First-principles data

## triclinic lithium cadmium borate [P-1, no. 2]
HSE06 results
calculated band gap: 4.3 eV

## C-type neodymium oxide
r²SCANh results
remark: 4f levels left out
calculated band gap: 4.9 eV
measured: Nd2O3 (Ia-3): optical gap 4.8 eV (give or take 0.1, at an unstated temperature, by spectroscopic ellipsometry, on an epitaxial film)

## tetragonal Cr5SiB2 [I4/mcm, no. 140]
PBEsol results
calculated band gap: 0.0 eV

## BiSbTe3 [R3m]
HSE06 results
calculated band gap: 0.6 eV